First-principles data

Formula, Symmetry, Case, Functional, Remark, Result, measured
orthorhombic Ba1 O4 Sr1 V1, "Pna2_1, #33", -, PBE+U, -, highest spin moment of any atom 0.960 μB, -
rhombohedral N2 Ru1 Zr1, "R-3m, #166", -, MACE-MPA-0 (machine-learned potential), -, atomic volume 11 A^3/atom, -
trigonal ordered Ge0.375Si0.625, "P3m1, #156", -3% (0001) biaxial strain, Tersoff (force field), -, atomic volume 20 A^3/atom, -
cubic C1 Mn3 Sn1, "Pm-3m, #221", -, DFT-PBE, -, mass per unit volume 8.343 g/cm3; average distance from each atom to its closest neighbor 2.106 Å; unit-cell parameter a 3.889 Å; average distance from the Sn site to its 12 nearest neighbors 2.750 Å, "a = 3.989 Å (cubic antiperovskite, powder, 300 K, x-ray diffraction)"
Al1 Sb1, -, "-4.5% biaxial strain in (001), no Poisson relaxation", DFT (LDA), without LO-TO splitting, highest phonon wavenumber at q = 0 (without LO–TO splitting) 356 cm-1, unstrained Al1 Sb1 (F-43m): highest zone-centre phonon = 319 cm⁻¹ (infrared reststrahlen reflectivity)
rhombohedral Cl6 Cr1 K3 Na1, "R-3m, #166", -, DFT-HSE06, -, highest spin moment of any atom 3.696 μB, -
Ge, -, -, DFT-PBE, -, "near-Fermi-level density of states (DOS, window half-width ≈ 0.2 eV) 0.030 states/eV per atom; Hill shear modulus 43.56 GPa; modulus of elasticity (Hill average) 104.9 GPa; elastic constant C11 102.5 GPa; elastic constant C12 37.44 GPa; elastic constant C44 52.95 GPa", "shear modulus = 53.82 GPa (cubic, 298 K), Young's modulus = 130 GPa, C11 = 128.5 GPa, C12 = 48.3 GPa (single crystal, 298 K), C44 = 67.1 GPa (diamond structure)"
cubic O2 Ru1, "Pa-3, #205", -, DFT-PBE, -, ΔE_f -1.0 eV per atom, O2 Ru1 (P42/mnm): formation enthalpy = -304.6 kJ/mol (298 K)
Sr2GaTaO6, I4/m, "-3% uniaxial strain along [001], other dimensions held", DFT-PBEsol, -, average distance from each atom to its closest neighbor 2.072 Å; smallest first-neighbour distance of oxygen 1.903 Å; d_max from O to its first coordination shell 1.979 Å, -
Hf1 Se2, -, nanosheet, DFT-r2SCAN, -, IP 5.9 eV, -
tetragonal La1 Pb2 Sn1, "P4/mmm, #123", -, DFT-PBEsol, -, atomic volume 28 A^3/atom, -
orthorhombic S4 Sn1 V1, "Imma, #74", -, DFT-PBEsol, -, net magnetic moment μ 0.1 μ_B/atom, -
tetragonal La1 O6 Rb1 Sn2, "P4/mmm, #123", -, DFT-PBEsol, doubtful, directionally averaged hole effective mass (harmonic mean) 1.971 m0, -
trigonal As3 Ga1 In2, "P3m1, #156", +1.5% (0001) biaxial strain, PET-OMat-S+D3(BJ) (machine-learned potential), -, atomic volume 27 A^3/atom, -
tetragonal C1 O2 Sn2, "I-4m2, #119", under 6 GPa pressure, DFT-PBE, -, calculated band gap E_g 0.2 eV, -
monoclinic Ge3 Ni1 Pt7 Si5, "Pm, #6", -, DFT-PBEsol, -, calculated band gap E_g 0.0 eV, -
Rb2MnFeF8, P21/c, -, DFT-r2SCAN, -, "calculated lowest unoccupied minus highest occupied band energy on the Brillouin-zone sampling grid (can exceed the band gap, 0 if smaller than 0.1 eV) 1.28 eV", -
4H-SiC, P63mc, "+2% biaxial strain in the (0001) plane, other dimensions held", GLLB-SC, doubtful: the result may have an error that comes from the set-up or the analysis, electron effective mass m* 0.36 m0, "unstrained SiC (4H, P63mc): electron mass = 0.36 m_e (300 K)"
rhombohedral ordered Sn0.125Ge0.125Si0.75, "R3m, #160", -, DFT (LDA), -, atomic volume 22 A^3/atom, -
Sr2HfO4, I4/mmm, on the lattice of Sr2TiO4, DFT-PBEsol, without LO-TO splitting, highest phonon wavenumber at q = 0 (without LO–TO splitting) 829 cm-1, -
LiNbO2, P63/mmc, +2% biaxial strain in the (0001) plane, DFT (LDA), -, calculated minimum direct band gap 1.518 eV, -
orthorhombic Be3 Cd1 Se1 Te3, "Pmm2, #25", -, DFT-PBEsol, -, lowest zone-center optical phonon frequency (negative if imaginary) 52.20 cm-1, -
Ba4Ni6SO16, Fmm2, -, PBE+U, -, atomic volume 17 A^3/atom, -
In2GaAlS6, P-6m2, -, MACE-MPA-0 (machine-learned potential), -, atomic volume 21 A^3/atom, -